Q: What does r2SCAN give for Y₂CoFeCSi₂ (space group Cm)?
A: The density of states within about 0.2 eV of the Fermi energy is 0.447 states/eV per atom.

Q: What does r2SCAN give for ZrV₂N (space group P4/nmm)?
A: The G_VRH is 46.29 GPa, the Hill Young's modulus EH is 129.7 GPa and the isotropic Poisson ratio (VRH) is 0.400.

Task: estimate the HSE06 result for In₃Al₄P₄As₃ (space group R3m).
Answer: theoretical minimum direct band gap 1.512 eV

Q: What does r2SCAN+D4 give for KHg₂F₅ (space group Immm) (remark: doubtful: it includes the strain energy of another functional's geometry)?
A: The formation energy is -1.96 eV per atom.

Q: What does HISS give for Ti₅Al₂C₃ MAX phase (+2% uniaxial strain along [11-20], other dimensions held)?
A: The density of states within about 0.2 eV of the Fermi energy is 0.214 states/eV per atom, the elastic strain energy is 6.260 meV per atom and the uniaxial stress (+ tensile, − compressive) is 7.604 GPa.

Task: estimate the r2SCAN+D3(BJ) result for C10H6Br2AuI4N2 (space group P-1).
Answer: theoretical density 3.727 g/cm³, mean distance to the closest neighbouring atom 1.477 Å, unit cell dimension a 6.759 Å, b-axis length 8.657 Å, c-axis length 8.754 Å and avg. 1NN shell distance (Br site) 2.688 Å

Q: What does GLLB-SC give for Ca2HfTiO6 (space group I4/m) (at 6 GPa) (remark: doubtful)?
A: The hole conductivity effective mass (directional harmonic mean) is 0.889 m_e.

Task: estimate the MACE-MPA-0 (machine-learned potential) result for dicobalt silicide (Co₂Si) (space group P6̄2m).
Answer: volume per atom 10.7 Å3/atom
Measurements on Co2Si (Pnma) find a volume of 10.89 Å³/atom (diffraction).

Task: estimate the PET-MAD-S 1.6 (machine-learned potential) result for Rh4CuAl3 (space group R-3m) (+1% uniaxial strain along [1-100]).
Answer: volume per atom 13.2 Å3/atom

Task: estimate the HSE06 result for Sr₃VN₃ (space group Cmcm).
Answer: theoretical density 4.536 g/cm³, mean distance to the closest neighbouring atom 2.145 Å, unit cell dimension a 8.880 Å, b-axis length 10.85 Å, c-axis length 5.406 Å and mean bond length between the V site and its 3 nearest neighbours 1.807 Å

Q: What does r2SCAN give for CdSnGeO₅ (space group C2/c)?
A: The theoretical minimum direct band gap is 2.293 eV.

Task: estimate the vdW-DF3-opt1 result for ZrSnPt3Se10 (space group P3m1) (+1.6% biaxial strain in the (0001) plane, other dimensions held).
Answer: density of states within about 0.4 eV of the Fermi energy 0.216 states/eV per atom